{"formula": "InAl₅N₅As", "sg": "P3m1", "case": "Sn dopant on an In site, 1-in-4 replacement", "xc": "GGA-PBEsol", "cell parameter a [Å]": 3.266, "c lattice constant [Å]": 16.66, "doped-site bond distance d_avg, averaged over the 4 nearest neighbours [Å]": 2.336, "atomic volume change ΔΩ/Ω_0 [%]": 0.232}
{"formula": "Ti₆CoCu₅", "sg": "Cmm2", "xc": "r²SCAN", "cell parameter a [Å]": 4.349, "b [Å]": 13.04, "c lattice constant [Å]": 5.897, "mass per unit volume [g/cm³]": 6.595, "mean nearest-neighbor separation [Å]": 2.523, "shortest interatomic distance [Å]": 2.456}
{"formula": "LiNb₃O₈", "sg": "Cmcm", "case": "Pb dopant on a Li site, 1-in-4 replacement", "xc": "GGA-PBEsol", "cell parameter a [Å]": 3.817, "c lattice constant [Å]": 8.797, "doped-site bond distance d_avg, averaged over the 3 nearest neighbours [Å]": 2.303, "atomic volume change ΔΩ/Ω_0 [%]": -0.657}
{"formula": "ZrSnS3Se", "sg": "Imm2", "xc": "r²SCAN", "cell parameter a [Å]": 7.413, "b [Å]": 7.527, "c lattice constant [Å]": 10.64}
{"formula": "Co2AuSn", "sg": "Pmmm", "case": "Ga substituting for Co (site 1 of 2), under +1% of biaxial strain in the (100) plane ({110} on the underlying tetragonal axes), 1 in 16", "xc": "GGA-PBEsol", "cell parameter a [Å]": 3.556, "b [Å]": 3.994, "c lattice constant [Å]": 4.033, "doped-site bond distance d_avg, averaged over the 12 nearest neighbours [Å]": 2.747, "atomic volume change ΔΩ/Ω_0 [%]": 0.955}
{"formula": "Sr2Ca3LaTe6", "sg": "C2/m", "xc": "r²SCAN", "cell parameter a [Å]": 20.03, "b [Å]": 4.580, "c lattice constant [Å]": 9.210}
{"formula": "W2VSnS8", "sg": "Imm2", "xc": "r²SCAN+D3(BJ)", "cell parameter a [Å]": 3.266, "b [Å]": 24.45, "c lattice constant [Å]": 5.697, "mass per unit volume [g/cm³]": 5.795, "mean nearest-neighbor separation [Å]": 2.418, "mean bond length at the W site for 6-fold coordination [Å]": 2.429}
{"formula": "AlB2-type TaB₂", "xc": "r²SCAN", "cell parameter a [Å]": 3.088, "c lattice constant [Å]": 3.311, "measured": "a = 3.098, c = 3.24 Å (diffraction)"}
{"formula": "IrNi3GeSi3", "sg": "R3", "xc": "r²SCAN", "cell parameter a [Å]": 6.464, "c lattice constant [Å]": 8.012, "mass per unit volume [g/cm³]": 9.025, "mean nearest-neighbor separation [Å]": 2.392, "mean bond length at the Ir site for 13-fold coordination [Å]": 2.654}
{"formula": "ordered Sn₀.₅Si₀.₅O₂", "sg": "Cmmm", "case": "vanadium dopant on a Sn site, 1-in-4 replacement", "xc": "HSE", "cell parameter a [Å]": 6.212, "b [Å]": 6.352, "c lattice constant [Å]": 2.895, "doped-site bond distance d_avg, averaged over the 6 nearest neighbours [Å]": 1.929, "atomic volume change ΔΩ/Ω_0 [%]": -2.783}
{"formula": "ordered Mg₀.₅Zn₀.₅Sc", "sg": "P4mm", "xc": "r²SCAN", "cell parameter a [Å]": 3.155, "c lattice constant [Å]": 8.463, "mass per unit volume [g/cm³]": 3.539, "mean nearest-neighbor separation [Å]": 2.938, "shortest interatomic distance [Å]": 2.853}
{"formula": "HfZrCS", "sg": "P-6m2", "xc": "r²SCAN", "cell parameter a [Å]": 3.404, "c lattice constant [Å]": 12.11}
{"formula": "Ru₃Sn₇", "sg": "Im-3m", "xc": "r²SCAN", "cell parameter a [Å]": 9.398, "measured": "a = 9.351 Å (Ir3Sn7 type (D8f))"}
{"formula": "GeSi13", "sg": "R3", "xc": "r²SCAN", "cell parameter a [Å]": 10.21, "c lattice constant [Å]": 9.449}
{"formula": "In3Ga2As2Sb3", "sg": "F222", "xc": "r²SCAN", "cell parameter a [Å]": 6.198, "b [Å]": 6.199, "c lattice constant [Å]": 31.17}
{"formula": "anti-ThCr2Si2-type La₂BiO₂", "case": "Cl dopant on an O site, 1-in-10 replacement", "xc": "r²SCAN", "cell parameter a [Å]": 4.141, "c lattice constant [Å]": 14.09, "doped-site bond distance d_avg, averaged over the 4 nearest neighbours [Å]": 2.724, "atomic volume change ΔΩ/Ω_0 [%]": 2.149}